First-principles data

Crystal  Symmetry  Theory  Remark  Maximum zone-center phonon frequency (no LO-TO splitting) [cm-1]  experimental value
Rb2WCl6  Fm-3m, cubic  PET-OMat-S (machine-learned potential)  without LO-TO splitting  329  highest zone-centre phonon 348 cm⁻¹ (powder, Raman)